DFT results

CeSnO4 (#123) was studied in HSE06 hybrid DFT, where its mean atomic volume equals 12.0 Å3/atom.
Within PET-OMat-S (machine-learned potential), HfRu4VN6 (#156) is found to have a mean atomic volume of 10.2 Å3/atom.
Within r2SCAN meta-GGA, KAg2 (#74) is found to have a mean atomic volume of 26.5 Å3/atom.
SnSi5 (Imm2) (-1.5% uniaxial strain along [001]) was studied in DFT (PBEsol), where its mean atomic volume equals 21.9 Å3/atom.
Within SOGGA11, Mo3W2Ru (#123) is found to have a mean atomic volume of 15.5 Å3/atom.
Within r2SCAN meta-GGA, Au5AgAl (#123) is found to have a mean atomic volume of 17.9 Å3/atom.
As measured, unstrained BaZrO3 (Pm-3m) has a volume of 14.73 Å³/atom (diffraction). Within rigid-ion Morse (force field), cubic BaZrO3 (Pm-3m) (+2% uniaxial strain along [001]) is found to have a mean atomic volume of 15.0 Å3/atom.
Within r2SCAN meta-GGA, ordered CaS0.5Te0.5 (#160) is found to have a mean atomic volume of 37.2 Å3/atom.
As measured, unstrained Cu (Fm-3m) has a volume of 11.49 Å³/atom (180 K, diffraction). Within DFT-LDA, copper (#225) (+1.5% biaxial strain in the (110) plane) is found to have a mean atomic volume of 11.1 Å3/atom.
Within PET-OMat-S (machine-learned potential), V4GaSnC2 (#187) is found to have a mean atomic volume of 12.8 Å3/atom.
CsK3AuCl3 (#221) (-1.5% biaxial strain in the (111) plane) was studied in SCAN+rVV10, where its mean atomic volume equals 34.7 Å3/atom.
Within r²SCAN+D3(BJ), magnesium fluorotitanate (#225) is found to have a mean atomic volume of 14.1 Å3/atom.